Crystal; Symmetry; System; Functional; Remark; Result; experiment
Ga3AgBa; I4mm, tetragonal; under biaxial strain of +2.4% in the (001) plane; r²SCAN; -; "lattice constant a 4.646 Å; lattice constant c 10.93 Å; density 6.400 g/cm³; mean distance to the nearest neighbour 2.856 Å; shortest distance from Ag to its first shell of neighbours 2.686 Å; longest distance from Ag to its first shell of neighbours 2.692 Å"; -
CuAg2Co; P4/mmm, tetragonal; -; optPBE-vdW; -; theoretical band gap 0.0 eV; -
IrCuSiS4; Imma, orthorhombic; -; SOGGA; -; electron effective mass 0.40 electron masses; -
ordered YAl0.5In0.5O3; Cm, monoclinic; under biaxial strain of -3% in the (100) plane; HSE; without LO-TO splitting; highest zone-center phonon 795 cm⁻¹; -
HfS2; R-3m, rhombohedral; under uniaxial strain of +0.5% in the [0001] direction; vdW-DF-C09; -; volume 22 Å³ per atom; -
Cu2MgSiS4; I-42m; -; GGA-PBEsol; -; "hole mass (harmonic mean over directions) 0.622 m_e; shear modulus (Hill average) 29.97 GPa; Young's modulus (Hill average) 80.35 GPa; elastic constant C11 113.7 GPa; elastic constant C12 76.65 GPa"; -
Ti3VC2Sn2; P3m1, trigonal; -; GGA-PBEsol; -; bulk modulus 152 GPa; -
Ag3AsO4; P-43n, cubic; under biaxial strain of +2% in the (001) plane; PET-OMAD-S (machine-learned potential); -; "energy relative to the unstrained cell 2.732 meV/atom; mean in-plane stress, positive in tension 1.527 GPa"; -
V2TaHfC4; Cmmm, orthorhombic; -; SevenNet-l3i5 (machine-learned potential); -; volume 11 Å³ per atom; -
Ag2HfBr6; P-31m; -; rVV10; doubtful; electron effective mass 0.60 electron masses; -
MgCd2ZnS4; Pm; -; rMS-RPBEl; doubtful: it includes the strain energy of another functional's geometry; formation energy -0.8 eV per atom; -
TaTiHfN3; I4mm, tetragonal; -; MACE-MPA-0 (machine-learned potential); -; volume 11 Å³ per atom; -
PbSiS4; I-4; -; PET-OMat-S (machine-learned potential); -; volume 29 Å³ per atom; -
MgCd3Ge8; R-3m; -; GGA-PBEsol; -; "density of states within about 0.4 eV of the Fermi level 0.310 states/eV per atom; highest zone-centre vibration of the computed cell 251.8 cm⁻¹; energy of mixing from MgGe2 and CdGe2 in the R-3m structure 7.857 meV/atom"; -
SnGaAg2Sr; I4mm, tetragonal; -; SevenNet-0 (machine-learned potential); -; lowest optical phonon at the zone centre (negative if imaginary) -27.69 cm⁻¹; -
Cu3NaSSe; P3m1, trigonal; -; r²SCAN; -; hole mass (harmonic mean over directions) 0.587 m_e; -
B5N2P2As; I-4m2, tetragonal; -; GFN1-xTB (tight binding); -; bulk modulus 210 GPa; -
GaLaSe2; Pmn2_1, orthorhombic; -; PET-OMat-S (machine-learned potential); -; "shear modulus (Hill average) 31.22 GPa; Young's modulus (Hill average) 78.49 GPa; Poisson's ratio (Hill average) 0.257; longitudinal speed of sound in a polycrystal 3.983 km/s; transverse speed of sound in a polycrystal 2.277 km/s; elastic Debye temperature 256.7 K"; -
ZnSnPb2S4; Pm, monoclinic; -; MS2; doubtful; hole mass (harmonic mean over directions) 0.610 m_e; -
NaICl6; R-3, rhombohedral; -; r²SCAN0+SOC; -; theoretical smallest direct gap 3.869 eV; -
CuBC4N4; P-43m, cubic; under biaxial strain of +2.4% in the (111) plane; r²SCAN; -; theoretical smallest direct gap 3.494 eV; -
ilmenite-type MgGeO3; R-3; +1% uniaxial strain along [0001], other dimensions held; AK13; -; theoretical smallest direct gap 5.413 eV; unstrained MgGeO3 (Pbca): optical gap 5.68 eV (polycrystal, 295 K, diffuse reflectance)
InCa2O3F; P4/nmm, tetragonal; -; HSE; -; volume 15 Å³ per atom; -
TiAs2O6Cl2; P-3, trigonal; -; SevenNet-0+D3(BJ) (machine-learned potential); -; formation energy -1.6 eV per atom; -
Ni2PtMo; I4/mmm, tetragonal; -; SevenNet-0 (machine-learned potential); doubtful: it relaxed to a cell whose proportions differ from the given one's by over 8%; volume 13 Å³ per atom; -
Ag2RuW; Amm2, orthorhombic; -; GGA-PBEsol; -; elastic Debye temperature 284.9 K; -
white tin (Sn); -; under uniaxial strain of -0.5% in the [001] direction; r²SCAN-L; -; "density of states within about 0.2 eV of the Fermi level 0.484 states/eV per atom; mean Fermi velocity 12.27 10⁵ m/s; energy relative to the unstrained cell -0.164 meV/atom; uniaxial stress, positive in tension -0.237 GPa"; -
ordered In0.2Al0.8P0.8As0.2; R3m, rhombohedral; under uniaxial strain of +2% in the [1-100] direction; DD-RSH-CAM+SOC; -; theoretical band gap 1.9 eV; -
LaAs2O4I; P4/mmm; -; SCAN; -; density of states within about 0.2 eV of the Fermi level 0.063 states/eV per atom; -
RhIrMo2; I4/mmm, tetragonal; -; r²SCAN; -; phonon-limited resistivity at 300 K 7 μΩ cm; -
Cu10InSn; C2/m; -; HSE12s+SOC; -; density of states within about 0.4 eV of the Fermi level 0.210 states/eV per atom; -
GaNi2Lu2; Immm, orthorhombic; -; GGA-PBEsol; -; bulk modulus 112 GPa; -